[MACE-MPA-0 (machine-learned potential)] HfTiC2 (P4/nmm): elastic stiffness c44 = 170.8 GPa, Hill-averaged Poisson ratio = 0.192, polycrystalline longitudinal elastic wave velocity vl = 7.441 km s⁻¹, polycrystalline transverse sound velocity = 4.594 km s⁻¹, ΘD (elastic) = 667.3 K
[HSE06@PBE] tetragonal platinum(II) sulfide, uniaxial strain ∥ [001]: -1.5%: computed electronic band gap = 1.64 eV [measured: unstrained PtS (P42/mmc): optical gap = 0.8 eV (298 K)]
[GGA-PBEsol] Li3Ga2 (R-3m) (remark: without LO-TO splitting): maximum zone-center phonon frequency (no LO-TO splitting) = 407 cm-1
[GGA-PBEsol] Cu (Fm-3m): volume per atom = 11.3 Å³ per atom [measured: volume = 11.81 Å³/atom (diffraction)]
[LDA] TiNbH4 (P4/mmm) (remark: doubtful: it includes the strain energy of another functional's geometry): ΔH_mix relative to TiH2 (Fm-3m) and NbH2 (Fm-3m) = -1.323 meV per atom
[r²SCAN] IrCu (P-6m2): formation enthalpy = 0.13 eV/atom
[r²SCAN] TiP (P63/mmc): formation enthalpy = -1.28 eV/atom [measured: TiP (hexagonal, P63/mmc): formation enthalpy = -283 kJ/mol (298 K)]
[GGA-PBEsol] TiW2 (P-3m1): formation enthalpy = -0.08 eV/atom
[LDA] alpha-quartz silica: volume per atom = 12.2 Å³ per atom [measured: volume = 13.03 Å³/atom (diffraction)]
[GGA-PBEsol] silver gallium telluride (I-42d): formation enthalpy = -0.23 eV/atom [measured: formation enthalpy = -140.2 kJ/mol]
[GGA-PBEsol] CsCl-type YAu: volume per atom = 22.3 Å³ per atom [measured: volume = 22.54 Å³/atom (diffraction)]
[GGA-PBEsol] CaMg2As2 (P-3m1), lattice parameters set to CaMg2Sb2 values: computed minimum direct energy gap = 0.713 eV
[r²SCAN] W2Mo (I4/mmm): (ρλ)_ab = 8.035 10⁻¹⁶ Ω m², ρλ product along [001] = 7.925 10⁻¹⁶ Ω m²
[GGA-PBEsol] CaCd2P2 (C2/m): volume per atom = 21.7 Å³ per atom [measured: CaCd2P2 (P-3m1): volume = 22.28 Å³/atom (diffraction)]
[PET-OMat-S (machine-learned potential)] ScYAl2N4 (R3m): formation enthalpy = -1.39 eV/atom
[GGA-PBEsol] MgZn3S4 (I-42m): lowest ω_opt(Γ) (< 0 if imaginary) = 91.43 cm-1, orientation-averaged phonon thermal conductivity at 300 K = 19.30 W/mK, lattice contribution to the thermal conductivity normal to the c axis at 300 K = 18.97 W/mK, c-axis lattice thermal conductivity at 300 K = 19.96 W/mK, mean κ_lat of the monoisotopic crystal at T = 300 K = 20.21 W/mK